Computed values

Calculations on neutral Li_i in zinc-blende aluminum phosphide (32-atom cell, P-rich growth conditions) with MACE-MPA-0 (machine-learned potential) yield a defect formation enthalpy ΔH_f of 0.3 eV.
With DFT-r2SCAN, we obtain for neutral V_N (site 2 of 2) in Nb5C2N3 in P-6m2 (supercell size: 40 atoms) a density of states N(E) averaged over approximately E_F ± 0.4 eV of 0.385 states/eV per atom.
Calculations on neutral V_N (next to 3 Ge and 1 Hf) in Hf3Ge3N8 in Imm2 (28-atom supercell, referenced to the pure elements) with DFT-PBEsol yield a defect formation enthalpy ΔH_f of 1.7 eV.
Calculations on HfSiO4 in I41/amd with DFT-PBE yield a C44 of 107.7 GPa, a Poisson's ratio (Voigt–Reuss–Hill average) of 0.290, a v_L (polycrystal) of 7.261 km/s, a polycrystalline shear wave velocity of 3.947 km/s and a Debye temperature from elastic constants of 590.1 K.
Calculations on a (101)-oriented surface of cupric oxide (CuO) in P42/mmc (5.1 Å thin film) with DFT-PBE yield a density of states N(E) averaged over approximately E_F ± 0.2 eV of 0.723 states/eV per atom.
Calculations on the (111) surface of α-AuTi3 in Pm-3m (11.6 Å film) with DFT-r2SCAN yield a calculated band-gap energy of 0.0 eV. When bulk AuTi3 (A15, Pm-3n) is measured, the band gap is 0 eV (a metal, no gap).
Calculations on wurtzite CdS in P63mc with HSE06@PBE yield a calculated band-gap energy of 2.1 eV. When it is measured, the band gap is 2.5 eV (wurtzite, bulk).
Calculations on a 2D slab of delta-gallium selenide (3-layer) with rev-vdW-DF2 yield a CBM effective mass of 0.13 m₀.
Calculations on SiGe(100) in Pmma (slab thickness 4.0 Å, H-passivated) with DFT-PBE yield a slab thickness between the outermost non-H nuclei of 1.942 Å and a minimum pair distance r_min (H atoms omitted) of 2.350 Å.
With DFT-PBE, we obtain for a (110)-oriented surface of copper (Cu) (8.7 Å thin film) a density of states N(E) averaged over approximately E_F ± 0.2 eV of 0.283 states/eV per atom.
With DFT-PBEsol, we obtain for TiCoNiAl in P4mm a calculated band-gap energy of 0.0 eV.
With r²SCAN+rVV10, we obtain for Nb_Re in cubic rhenium trioxide (sublattice concentration 1/8) (remark: doubtful) a density of states N(E) averaged over approximately E_F ± 0.4 eV of 0.244 states/eV per atom.
With EAM (force field), we obtain for Cu3NiAl4 in Im-3m a maximum zone-centre vibrational frequency of the computational cell of 310.6 1/cm and an energy of mixing ΔE_mix (reference states: NiAl and CuAl, both in space group Pm-3m) of 1.598 meV/atom.
Calculations on MgFeF4(100) in Cmmm (13.3 Å thin film) with DFT-PBEsol yield an electron affinity (EA) of 5.4 eV.
Calculations on the (010) surface of VPtNi in Imm2 (5.5 Å film) with r²SCAN+SOC (remark: doubtful: it includes the strain energy of another functional's geometry) yield an E_surf of 3.0 J m-2.
Calculations on cesium tin(IV) iodide double perovskite with DFT-PBEsol (remark: doubtful) yield a VRH shear modulus G of 3.51 GPa, an isotropic Young's modulus in the Voigt–Reuss–Hill (VRH) scheme of 9.55 GPa, a C11 of 12.71 GPa, a C12 of 10.84 GPa, a C44 of 7.77 GPa and a Poisson's ratio (Voigt–Reuss–Hill average) of 0.361.
With PW91, we obtain for neutral Ge_Si (4-fold site) in Ge3Si3N8 in R-3m (28-atom supercell, referenced to the pure elements) (remark: doubtful: it includes the strain energy of another functional's geometry) a defect formation enthalpy ΔH_f of 2.1 eV.
Calculations on Ga2CO in P3m1 with WC yield a density of states N(E) averaged over approximately E_F ± 0.2 eV of 0.121 states/eV per atom.
Calculations on cubic aluminum nitride(110) in F-43m (15.6 Å thin film) with DFT-r2SCAN yield an E_surf of 2.5 J m-2.
Calculations on Zr2Ir(101) in I4/mcm (4.3 Å thin film) with DFT-PBEsol yield a vacuum work function of 3.7 eV.
Calculations on Cs2NO8I in I-4m2 with DFT-PBE (remark: doubtful) yield a c-axis lattice parameter of 15.16 Å.
With PET-MAD-S 1.6 (machine-learned potential), we obtain for a neutral Al vacancy in CuIrAl in Pmmm (24-atom cell, from the pure elements) a defect formation enthalpy ΔH_f of 3.5 eV.
With DFT-r2SCAN, we obtain for RhPb2(101) in I4/mcm (11.0 Å thin film) an E_surf of 0.6 J m-2.
With DFT-r2SCAN, we obtain for Sr2ZnMoO6 in I4/m a calculated largest energy gap near the Fermi level of 2.511 eV and a calculated HOMO-LUMO gap of 2.511 eV. Experiment gives it a band gap of 2.7 eV (powder, diffuse reflectance).